Calculated properties

crystal  symmetry  case  functional  remark  volume [Å³ per atom]  experiment
C₂₀H₂₈O₄  P1̄  -  r2SCAN+D3(BJ)  -  8.2  -
GaNiV₄C₂  P6̄m2  -  r²SCAN  -  11.3  -
tetragonal tungsten bronze Nb₅Li₂K₃O₁₅  P4/mbm  +1.5% biaxial strain in the (110) plane  HSE  -  12.9  -
epsilon1-copper germanide  Pmmn  +0.8% uniaxial strain along [010]  MACE-MPA-0 (machine-learned potential)  -  12.9  -
Au₂Mg₂AsSb  P3m1  -  MACE-MPA-0 (machine-learned potential)  -  21.7  -
Ti₂WTa₃C₆  P3̄m1  +1% uniaxial strain along [11-20]  r2SCAN+rVV10  -  10.7  -
ScIrRu2  P4/mmm  -  LAK  -  15.6  -
Ru₅Mo  Cmmm  at 6 GPa  DFT-LDA  -  13.2  -
BiNiO3  R3c  -  vdW-DF3-opt2  -  11.3  -
ZnMn  P4/mmm  -  DFT-LDA  -  12.4  ZnMn (Pm-3m): volume 14.47 Å³/atom (diffraction)
V₂Fe₂O₇  C2/c  -  HSE  -  13.7  -
Mo₈W₂Nb  C2/m  -2.4% biaxial strain in the (010) plane  HSE  -  15.2  -
Mn₃NbTi₂  P4/mmm  -1.5% uniaxial strain along [001]  PET-OMat-S (machine-learned potential)  -  13.6  -
cadmium selenide  P3₁21  -  GGA-PBEsol  doubtful  25.0  CdSe (P63mc): volume 28.05 Å³/atom (diffraction)
tungsten diselenide  P6̄m2  at 2 GPa  GFN1-xTB (tight binding)  -  19.9  WSe2 (P63/mmc) at ambient pressure: volume 20.15 Å³/atom (diffraction)
VNbN₂  Pmm2  +0.5% uniaxial strain along [010]  r²SCAN  -  9.8  -
trititanium aluminide  P6₃/mmc  -  GGA-PBEsol  -  16.1  volume 16.72 Å³/atom (300 K, diffraction)
Ba4Hg2AsP3  P1  P1 order with 38% unlike pairs  MACE-MPA-0 (machine-learned potential)  -  31.8  -
Ca₃MgZn₂N₂Bi₂  Pm  -  PET-OMat-S (machine-learned potential)  doubtful: it relaxed to a cell whose proportions differ from the given one's by over 8%  22.0  -
ordered MgSe₀.₅S₀.₅  P4̄m2  -  mBEEF  -  24.3  -
FeIn2S4  I-4  -  GGA-PBEsol  -  23.3  -
Li₄HF₃  Pm3̄m  +1.5% uniaxial strain along [111]  GGA-PBEsol  -  8.1  -
CuCo₄Se₈  F4̄3m  +0.5% biaxial strain in the (111) plane  PET-OMat-S (machine-learned potential)  -  19.1  -
CaVIrGe2  I-4m2  -  GGA-PBEsol  -  17.6  -
SnPb₄S₃Se₂  I4/mmm  +2.4% biaxial strain in the (110) plane  r²SCAN  -  28.6  -
Ge₂S₃H₂  R3̄  -  MACE-MPA-0+D3(BJ) (machine-learned potential)  -  19.7  -
Sn₃Pd₂Ni₆Sb  Pmm2  -  SevenNet-l3i5 (machine-learned potential)  -  16.4  -
alpha-CrSr₂O₄  I4/mmm  -  r²SCAN  -  12.9  CrSr2O4 (Pna21): volume 14.80 Å³/atom (diffraction)
osmium tetroxide  I4̄2m  -  PET-OMat-S+D3(BJ) (machine-learned potential)  -  16.5  OsO4 (C2): volume 16.43 Å³/atom (diffraction)
AuNi₇Ag₂Ca₂  Pm  -  r2SCAN+rVV10  -  14.3  -
V₃C  Pmmn  -  GGA-PBEsol  -  11.4  -
GaIn₃As₃P  Cm  -  r²SCAN  -  26.3  -